First-principles data

formula, space group, case, expt., functional, remark, result
Mg2Al2FeS6, C2/m, -, -, hybrid DFT (HSE06), -, max. atomic spin moment m_s 3.553 μB
AgGaTe2, I-42d, -, band gap = 1.15 eV, r2SCAN0, -, theoretical smallest direct gap 2.012 eV
K2HgSiTe4, I-42m, +1.5% uniaxial strain parallel to [001], -, DFT (r2SCAN), doubtful, hole conductivity effective mass (directional harmonic mean) 0.793 m_0
chalcopyrite AgInS2, I-42d, -, -, DFT (r2SCAN), -, electron effective mass m* 0.13 m_0
Ba3Mg2Cu2Bi4, P-3m1, -, -, SevenNet-l3i5+D3(BJ) (machine-learned potential), -, elastic constant C44 17.67 GPa; Poisson's ratio ν_H in the Hill approximation 0.332; longitudinal wave speed c_L in a polycrystal 3.088 km/s; isotropic aggregate V_S 1.548 km/s; Debye characteristic temperature from elastic data 163.7 K
CrNi3Te4, R3m, "spiral magnetic structure, 120° turn angle", -, DFT-LDA, -, net magnetic moment μ 0.00 μ_B/atom
Si, Pm-3m, -, Si (Fd-3m): volume = 20.02 Å³/atom (diffraction), AM05, -, cell volume per atom 15.7 Å³ per atom
YFeIrSi2, I-4m2, "+2% equibiaxial strain in (001), other strain components zero", -, optB86b-vdW, -, density of states N(E) averaged over approximately E_F ± 0.2 eV 0.430 states/eV per atom